Simulation summary

crystal	symmetry	system	functional	remark	result	expt.
cubic Ir2 Si1(311)	Fm-3m	11.8 Å thin film	HSE	-	DOS within ~0.2 eV of E$_{F}$ 0.480 states/eV per atom	-
trigonal C1 N7 V2 W6	P3m1	P on the N site (P$_{\mathrm{N}}$) (site 7 of 7), doped with 14.3% phosphorus	r²SCAN-L	-	DOS within ~0.4 eV of E$_{F}$ 0.453 states/eV per atom	-
trigonal Cl1 Cs3 F2(10-10)	P-3m1	11.4 Å thin film	r²SCAN+D4	-	EA 0.8 eV	-
tetragonal Hg2 S4 Se1 Zn3(100)	I-4m2	5.9 Å thin film	r²SCAN+D3(BJ)-ATM+SOC	doubtful: it includes the strain energy of another functional's geometry	surface energy σ 0.5 J m-2	-
chalcopyrite MgSiP$_{2}$	-	Ta on the Mg site (Ta$_{\mathrm{Mg}}$), substitution level 1/10	r²SCAN	-	lattice parameter a 5.675 Å; lattice parameter c 10.31 Å; mean dopant–neighbour distance over the 4 closest atoms 2.440 Å; atomic volume change ΔΩ/Ω$_{0}$ -0.068 %	-
trigonal Al4 As6 B1 In1	P3m1	Zn on the In site (Zn$_{\mathrm{In}}$), substitution level 1/4	HSE	doubtful: the k-mesh, or the interpolation on it, may be too coarse	total magnetic moment per cell 0.000 Bohr magnetons; maximum spin magnetic moment on a single atom 0.000 Bohr magnetons	-
triclinic Au1 Ni3 Sb1 Sn2	P1	-	GAM	-	DOS within ~0.4 eV of E$_{F}$ 0.479 states/eV per atom	-
Ti4TaRu5	P4/mmm	-	AM05	doubtful	DOS within ~0.2 eV of E$_{F}$ 0.455 states/eV per atom	-
monoclinic Pb4 Se3 Sn4 Te5	Cm	-	r²SCAN+rVV10	-	V/N 31 Å³ per atom	-
monoclinic Hf1 Te5	Cm	free-standing 2D crystal, 3-layer slab	HSE06+D3	-	calculated band gap 0.7 eV	bulk Hf1 Te5 (Cmcm): band gap = 0.02 eV (single crystal, Arrhenius fit of resistance)
monoclinic B8 C4 S3 Se1	C2	-	MACE-MPA-0 (machine-learned potential)	-	heat of formation -0.1 eV atom⁻¹	-
Ta2 W1	-	(001)-oriented slab, ~10 Å thick	r²SCAN	-	work function Φ 4.0 eV	-
tetragonal Ag1 Cu1 Sc4	P4/mmm	-	HSEsol	-	DOS within ~0.4 eV of E$_{F}$ 0.750 states/eV per atom; near-E$_{F}$ spin polarization 7.91 %; maximum spin magnetic moment on a single atom 0.436 Bohr magnetons	-
V2AlC MAX phase	P63/mmc	O substituting for C, 1 in 8	GGA-PBEsol	-	DOS within ~0.4 eV of E$_{F}$ 0.567 states/eV per atom	-
rhombohedral Cu6 Pt1	R-3	-	MEAM (force field)	-	softest optical mode frequency at q = 0 (negative if unstable) 117.1 cm-1	-
BaCu2In	R-3m	neutral Cu vacancy, 32-atom cell	HSE	-	DOS within ~0.4 eV of E$_{F}$ 0.459 states/eV per atom	-
Ti2Pd2InSb	Fdd2	neutral Ti-on-Pd antisite, 24-atom cell, from the pure elements	r²SCAN	-	defect formation enthalpy ΔH$_{f}$ 2.9 eV	-
trigonal Al3 Cu8 Ru1	P3m1	neutral Ru-on-Cu antisite defect (Ru$_{\mathrm{Cu}}$) (site 1 of 8), supercell size: 36 atoms, reference: pure elements	r²SCAN	doubtful	defect formation enthalpy ΔH$_{f}$ 0.2 eV	-
tetragonal Ga1 Ni1 Pd1	P4/nmm	Zn on the Ga site (Zn$_{\mathrm{Ga}}$), substitution level 1/8	r²SCAN	-	lattice parameter a 3.541 Å; lattice parameter c 6.389 Å; mean dopant–neighbour distance over the 9 closest atoms 2.511 Å; atomic volume change ΔΩ/Ω$_{0}$ -0.073 %	-
hexagonal Bi1 Ga4 N4 Ti7	P-6m2	middle one of the dopant pairs	HSE12s	-	DOS within ~0.4 eV of E$_{F}$ 0.392 states/eV per atom	-
PtCoO$_{2}$ delafossite	-	-	HISS	-	DOS within ~0.4 eV of E$_{F}$ 0.070 states/eV per atom	-
tetragonal Mn1 Sb2 Yb1	P4/nmm	neutral Sb vacancy (V$_{\mathrm{Sb}}$) (8-fold site), periodic cell with 32 atoms	HSE	doubtful; 4f moments left out	total magnetic moment per cell 0.250 Bohr magnetons; maximum spin magnetic moment on a single atom 4.138 Bohr magnetons	-
Sc4SiPS2	-	(100) film, about 10 Å thick, with Lu for the outermost Sc	HSE	doubtful	DOS within ~0.2 eV of E$_{F}$ 0.201 states/eV per atom	-
monoclinic In2 Sb4 Se4 Te5	Cm	free-standing 2D crystal, 2-layer slab	r²SCAN+D3(BJ)-ATM	-	cleavage energy E$_{cl}$ 0.3 J m-2	-